Calculated properties

| Compound | Space group | Case | Method | Remark | Conduction band minimum below the vacuum level [eV] | lab value |
|---|---|---|---|---|---|---|
| wurtzite BP(11-20) | - | film thickness 7.9 Å | PBE+D3(BJ) | - | 4.57 | - |
| AlGaIn₂N₄(11-20) | P3m1 | film thickness 5.1 Å | LDA | - | 4.88 | - |
| LiPO₂H₂ | C2/m | two-dimensional crystal, 2 layers thick | LDA | - | 1.29 | - |
| SnMgN₂(11-20) | R3m | film thickness 5.1 Å | LDA | - | 5.14 | - |
| ordered Zr₀.₅Ti₀.₅O₂(010) | P2₁/m | film thickness 3.6 Å | PBEsol | - | 4.21 | - |
| GaS | - | two-dimensional crystal | HSE06@PBE | - | 3.47 | - |
| Ga₂In₂PAs₃(11-20) | R3m | film thickness 4.1 Å | r2SCAN | - | 3.56 | - |
| Li₄OI₂ | - | two-dimensional crystal | LDA | - | 1.82 | - |
| BaTe₃(100) | P-42₁m | film thickness 11.9 Å | HSE06 | - | 3.90 | - |
| RuSeTe(100) | Pmn2₁ | film thickness 9.8 Å | HSE06 | doubtful: the step to a band edge, which was taken from another method's bands, may not hold here | 4.70 | - |
| wurtzite InSb(10-10) | P6₃mc | film thickness 8.1 Å | PBE | - | 3.90 | InSb (cubic, F-43m): electron affinity 4.59 eV |
| GeS | - | two-dimensional crystal | PBEsol | - | 3.35 | - |
| YGaAlN3 | P21 | (100) surface, 10.2 Å film | PBE | - | 1.90 | - |
| MgNa₂Cl₄(100) | Pbam | film thickness 13.7 Å | HSE06@PBE | - | 2.53 | - |
| GeSi₃C₃Sn(11-20) | R3m | film thickness 6.7 Å | PBE | - | 4.20 | - |
| MoSnHfS₆ | - | two-dimensional crystal | revPBE | - | 5.39 | - |
| Cu2InGaO4 | P-3m1 | (11-20) surface, 7.8 Å film | LDA | - | 4.79 | - |
| tetragonal InAgS₂(110) | - | film thickness 8.4 Å | HSE06@PBE | - | 4.41 | - |
| Ga₂In₃P₄As(11-20) | R3m | film thickness 4.1 Å | PBEsol | - | 3.54 | - |
| Al2InGa3Sb6 | Cm | (010) surface, 13.1 Å film | LDA | - | 4.24 | - |
| ordered Ge₀.₅Si₀.₅O₂(010) | Pc | film thickness 14.1 Å | PBEsol | - | 5.03 | - |
| beta-Si₃N₄(0001) | - | film thickness 7.3 Å | RPBE | - | 3.75 | Si3N4 (amorphous): electron affinity 2.1 eV |
| WS₂ | P6₃/mmc | two-dimensional crystal, 3 layers thick | LDA | - | 4.31 | WS2 (R3m): electron affinity 3.62 eV (film, 1 layer, inverse photoemission with UPS) |
| WTe₂ | - | two-dimensional crystal | PBEsol | - | 3.54 | - |